{"compound": "Nb8Cu2AlIn", "space_group": "P422", "method": "r²SCAN", "cell volume per atom [Å³/atom]": 17.3}
{"compound": "fergusonite LaNbO4", "space_group": "C2/c", "system": "-2.4% biaxial strain in the (001) plane", "method": "PET-OMAD-S (machine-learned potential)", "cell volume per atom [Å³/atom]": 13.6, "lab value": "unstrained LaNbO4 (C2/c): volume 13.85 Å³/atom (diffraction)"}
{"compound": "As4BGa3", "space_group": "P-4m2, #115", "method": "GFN1-xTB (tight binding)", "cell volume per atom [Å³/atom]": 21.0}
{"compound": "BaCa4P4Sr", "space_group": "C2/m, #12", "method": "r²SCAN", "cell volume per atom [Å³/atom]": 29.8}
{"compound": "AsClSr2", "space_group": "R-3m, #166", "system": "+3% biaxial strain parallel to (0001)", "method": "LDA", "cell volume per atom [Å³/atom]": 29.4}
{"compound": "HfTiSb", "space_group": "P4/nmm", "method": "r²SCAN", "cell volume per atom [Å³/atom]": 20.1}
{"compound": "CsCl-type InPd", "system": "[111] axis strained uniaxially by +1.5%", "method": "SOGGA", "cell volume per atom [Å³/atom]": 17.0}
{"compound": "Ba3In2O6", "space_group": "I4/mmm, #139", "system": "+1% biaxial strain parallel to (110)", "method": "r²SCAN", "cell volume per atom [Å³/atom]": 17.6, "lab value": "unstrained Ba3In2O6 (I4/mmm): volume 17.29 Å³/atom (diffraction)"}
{"compound": "BeSTe3Zn3", "space_group": "Cm, #8", "method": "r²SCAN", "cell volume per atom [Å³/atom]": 24.5}
{"compound": "CaCu2Zn2", "space_group": "I4/mmm, #139", "method": "AM05", "cell volume per atom [Å³/atom]": 17.0}
{"compound": "ordered Ga0.25Al0.75N", "space_group": "P-4m2, #115", "method": "PET-OMat-S (machine-learned potential)", "cell volume per atom [Å³/atom]": 10.9}
{"compound": "Mg2YSi2", "space_group": "P4/mmm", "system": "+0.8% biaxial strain in the (001) plane", "method": "PBEsol", "cell volume per atom [Å³/atom]": 20.0}
{"compound": "ordered Ge3.5Si2.5C", "space_group": "R3m, #160", "method": "HISS", "cell volume per atom [Å³/atom]": 18.3}
{"compound": "ordered Ca0.75Sr0.25O", "space_group": "Cmmm, #65", "method": "HSE06", "cell volume per atom [Å³/atom]": 14.7}
{"compound": "Ag2CdHfS2Te2", "space_group": "Fmm2", "method": "HSE06", "cell volume per atom [Å³/atom]": 29.1}
{"compound": "Ga2NSb", "space_group": "Pmc2_1, #26", "system": "[100] axis strained uniaxially by +2.4%", "method": "HSE06", "cell volume per atom [Å³/atom]": 18.9}
{"compound": "ordered PtI0.5Br1.5", "space_group": "P1, #1", "system": "-3% biaxial strain parallel to (001)", "method": "PET-MAD-S 1.6 (machine-learned potential)", "cell volume per atom [Å³/atom]": 29.5}
{"compound": "rutile O2Ru", "method": "r²SCAN", "cell volume per atom [Å³/atom]": 10.4, "lab value": "volume 10.46 Å³/atom (diffraction)"}
{"compound": "AgGeHgNaSSe3", "space_group": "P1, #1", "system": "+2% biaxial strain parallel to (010)", "method": "PET-OMat-S (machine-learned potential)", "cell volume per atom [Å³/atom]": 28.0}
{"compound": "D022 TiAl3", "space_group": "I4/mmm", "method": "LDA", "cell volume per atom [Å³/atom]": 15.2}
{"compound": "ordered Si0.5Sn0.5", "space_group": "R-3m, #166", "method": "PET-OMat-S (machine-learned potential)", "cell volume per atom [Å³/atom]": 27.9}
{"compound": "ordered Sn0.125Si0.875", "space_group": "I-42m, #121", "system": "under 4 GPa pressure", "method": "PET-OMat-S (machine-learned potential)", "cell volume per atom [Å³/atom]": 21.0}
{"compound": "CoLaP", "space_group": "I4_1md, #109", "system": "-0.8% biaxial strain parallel to (001)", "method": "r2SCAN+SOC", "cell volume per atom [Å³/atom]": 18.6}
{"compound": "beta-Ga2O3", "method": "PBEsol", "cell volume per atom [Å³/atom]": 10.6, "lab value": "volume 10.44 Å³/atom (273 K, diffraction)"}